Simulation summary

1. Bi2Mg4O9 (P-3c1, #165), interstitial Cu (Cu_i): r²SCAN (remark: may include the filling of a band) E_b of one added Cu atom -1.43 eV
2. Mg32Pt16Sn15W (Fmm2, #42): r²SCAN largest site-resolved magnetic moment 1.27 μB, magnetic polarization J 0.03 T
3. CoNb4Si(332) (P4/mcc, #124), spin-restricted: GGA-PBEsol E_surf 2.7 J/m^2
4. stannite-type copper cadmium tin selenide: r²SCAN net magnetic moment μ 0.0 μB/atom
5. Si4Y5 (Pnma, #62): r²SCAN largest site-resolved magnetic moment 0.10 μB, magnetic polarization J 0.03 T, absolute DOS spin polarization at E_F 35 %
6. Tl2GeF6 (P-3m1): HSE theoretical band gap 6.0 eV
7. AlGe16O56Y15 (Cm, #8): r²SCAN crystal density 5.87 g/cm3, energy relative to competing phases 9 meV/atom, cohesive energy 6.08 eV/atom
8. AgScO2 (R-3m): r²SCAN volume per atom 13 Å3/atom
9. ScWSi (Pnma): r²SCAN mean formation energy of a set of vacancies 3.25 eV
10. AsCrTi (P-62m, #189), spin-restricted: r²SCAN crystal density 6.97 g/cm3, cohesive energy 4.25 eV/atom, total density of states (TDOS) at E_F 0.505 per eV per atom
11. Nb2VC2 (C2/m), (20-1) surface: GGA-PBEsol E_surf 2.2 J/m^2
12. Al3GaP4 (P-43m, #215), Be substitutional on Al (Be_Al): the study of a defect (r2SCAN, against HSE06's band edges) formation energy of the defect with the Fermi level at mid-gap, under growth conditions that favour it 0.34 eV
13. Ir3Si5 (P2_1/c, #14), interstitial Mg (Mg_i): r2SCAN, against HSE06's band edges donor CTL below the CB minimum 0.53 eV, deepest defect transition level, from the nearer of the VBM and CBM 0.53 eV
14. N16Ti7VZn8 (P1, #1): r2SCANh formation energy -1.0 eV/atom
15. Ir7O48Sr24Y (P-1, #2): r²SCAN shear elastic modulus 46 GPa, E-modulus 119 GPa
16. CdHgSeTe(01-15) (R3m, #160): r2SCAN+rVV10 E_surf 0.4 J/m^2
17. Al4ErMo2 (I4/mmm, #139): r²SCAN bulk modulus K 143 GPa
18. Co3Mn2Si (Cmmm, #65): r²SCAN net magnetic moment μ 1.5 μB/atom
19. AgGaTe3Zn (Cm, #8): the study of doping limits (r2SCAN+rVV10, against HSE06's band edges) n-type doping limit (E_CBM − E_F) 0.44 eV, p-type doping limit above the VBM -0.18 eV, max(n-type doping limit below CBM, p-type doping limit above VBM) 0.44 eV
20. CuHg8Zn7O16 (C2/m): r2SCANh volume per atom 13 Å3/atom
21. AlGaMn (P4/nmm, #129): r²SCAN net magnetic moment μ 0.0 μB/atom
22. Co7Fe9(110) (Pm-3m, #221): r2SCAN+rVV10 E_surf 3.0 J/m^2
23. Y5Ga3 (P63/mcm): r2SCAN+rVV10 elongation of the Wulff polyhedron 1, Wulff shape flatness 1.13, area fraction of the dominant facet family in the Wulff shape 25 %, mean surface energy of the equilibrium morphology 1.271 J/m^2, formation energy of a 5 nm nanoparticle -0.331 eV/atom, Wulff crystal sphericity 0.98
24. β-copper(I) thiocyanate (P6_3mc, #186): r²SCAN crystal density 2.98 g/cm3, energy relative to competing phases 286 meV/atom, cohesive energy 4.68 eV/atom [measured: CuSCN (phase not stated): density 2843 kg/m³ (298 K)]
25. Sb3Sn(0001) (R-3m, #166): RPBE (remark: relaxed again to a volume 9% larger than its try's) RPBE ΔE_ads(*O) 1.10 eV
26. SrLa2Te4 (I-42d): G0W0 from r2SCAN (with r2SCAN's spin-orbit coupling added) theoretical G0W0+SOC direct band gap 2.03 eV, theoretical difference between the direct and fundamental band gaps (G0W0+SOC) 0.00 eV
27. Ag2SnSr2 (C2/c, #15): r²SCAN formation energy -0.5 eV/atom
28. niggliite (PtSn), compare: elements: RPBE GGA-RPBE atomic volume 21.32 Å3/atom, ΔE_f (RPBE) -0.546 eV/atom [measured: volume 19.78 Å³/atom (diffraction), formation enthalpy -117 kJ/mol (NiAs type, 298 K)]
29. CdCu2SSnTe3 (Cm, #8): the study of doping limits (r2SCAN+rVV10, against HSE06's band edges) n-type doping limit (E_CBM − E_F) 0.28 eV, p-type doping limit above the VBM -0.04 eV, doping limit (lesser of n-type and p-type) -0.04 eV
30. Ca2O4V (Pbam, #55): r2SCAN+U volume per atom 12 Å3/atom
31. 1T-VSe2 (P-3m1): r2SCAN+rVV10 exfoliation energy per unit area 22.93 meV/Å^2
32. HfTaC2 (R-3m), neutral C vacancy: r²SCAN vacancy-induced Δμ_tot 0.00 μB